dibarium germanate (space group Ama2) / SevenNet-l3i5 (machine-learned potential) / mean atomic volume: 18.7 Å^3/atom
Sn₂Ag₂Ba (space group I4/mmm), -0.75% (100) biaxial strain / HSE06 / mean atomic volume: 26.9 Å^3/atom; vs experimental value: unstrained Sn2Ag2Ba (I4/mmm): volume 26.26 Å³/atom (diffraction)